DFT results

Compound	Space group	Case	Theory	Remark	Result	observed
CaZrO2I2	P4mm	at 0.5 GPa	HSE06@PBE	-	calculated band gap 2.11 eV	-
Rb4FeGe2O7	P-1	-	PBE+U	-	net moment 0.29 μB/atom	-
Pb2HfZrO6	I4mm	-	r²SCAN	doubtful: it includes the strain energy of another functional's geometry	energy of formation -2.80 eV/atom	-
Hg3S2Se	P3m1	on the lattice of Cd3S2Se	GGA-PBE	-	calculated band gap 0.00 eV	-
V3C2F	P-4m2	-	GGA-PBEsol	doubtful: it includes the strain energy of another functional's geometry	energy of formation -0.54 eV/atom	-
HfWC2	R-3m	+2.4% biaxial strain in the (11-20) plane, other dimensions held	r²SCAN	-	density of states within about 0.2 eV of the Fermi level 0.274 states/eV per atom; mean Fermi velocity 6.138 10⁵ m/s; energy relative to the unstrained cell 29.36 meV/atom; mean in-plane stress, positive in tension 16.67 GPa	-
Pd2GeIn	C222	at 2.5 GPa	GGA-PBEsol	-	density of states within about 0.2 eV of the Fermi level 0.475 states/eV per atom; mean Fermi velocity 5.895 10⁵ m/s	-
SnMgO2	Cmc21	at 1 GPa	DFT-LDA	-	calculated band gap 1.18 eV	-
Ga4Al2P5As	Cm	+1% biaxial strain in the (001) plane	GGA-PBEsol	-	calculated smallest direct gap 1.246 eV	-
HfZr2WC4	Cm	+1% uniaxial strain along [001]	TPSS	-	density of states within about 0.2 eV of the Fermi level 0.292 states/eV per atom	-
InGaSSe	P-3m1	+2.4% biaxial strain in the (0001) plane	PET-MAD-S 1.6+D3(BJ) (machine-learned potential)	without LO-TO splitting	top optical phonon 298 cm-1	-
CuBi2AlSe5	P3m1	-	PBE+D3(BJ)	-	density of states within about 0.2 eV of the Fermi level 0.082 states/eV per atom	-
Cs4HfGeCl12	R-3m	-	GGA-PBEsol	-	elastic constant C33 20.50 GPa; elastic constant C44 5.43 GPa; Poisson's ratio (Hill average) 0.272; longitudinal speed of sound in a polycrystal 2.279 km/s; transverse speed of sound in a polycrystal 1.276 km/s; elastic Debye temperature 135.7 K	-
MgCdZn2O4	Amm2	+1.5% uniaxial strain along [010]	GGA-PBE	-	longest distance from Cd to its first shell of neighbours 2.255 Å; mean transverse strain -0.426 %	-
σ-Ta2Al	-	-	GGA-PBEsol	-	volume 16.7 Å³/atom	-
MoZrSe4	-	sheet	GGA-PBE	-	energy of formation -0.85 eV/atom	-
alpha-aluminum arsenate	-	on the lattice of GaAsO4	PBE+D3(BJ)	-	calculated band gap 3.90 eV	-
rhombohedral bismuth ferrite	R3c	+1.2% biaxial strain in the (0001) plane	SevenNet-0 (machine-learned potential)	-	energy relative to the unstrained cell 2.497 meV/atom; mean in-plane stress, positive in tension 2.571 GPa	-
mercurous fluoride	I4/mmm	-	rev-vdW-DF2	-	volume 18.8 Å³/atom	volume 18.25 Å³/atom (diffraction)
Ir2PtNiSi4	Pm	-1% biaxial strain in the (100) plane	SevenNet-0 (machine-learned potential)	-	energy relative to the unstrained cell 2.135 meV/atom; mean in-plane stress, positive in tension -2.390 GPa	-
rutile manganese(II) fluoride	P42/mnm	-	GGA-PBE	not the ground state	density 3.740 g/cm³; mean distance to the nearest neighbour 2.143 Å; lattice constant a 4.962 Å; lattice constant c 3.352 Å; mean distance from the Mn site to its 6 nearest neighbours 2.156 Å	density 3.97 g/cm³ (rutile, X-ray density from lattice constants, X-ray diffraction), a = 4.87, c = 3.28 Å (rutile)
LaH2F	P6/mmm	-2% uniaxial strain along [11-20]	r²SCAN	without LO-TO splitting	top optical phonon 1178 cm-1	-
AlB5N5P	Cm	-	PET-OMat-S+D3(BJ) (machine-learned potential)	-	volume 12.1 Å³/atom	-
InGaN2	P3m1	-4.5% uniaxial strain along [1-100]	r²SCAN	-	volume 13.2 Å³/atom	-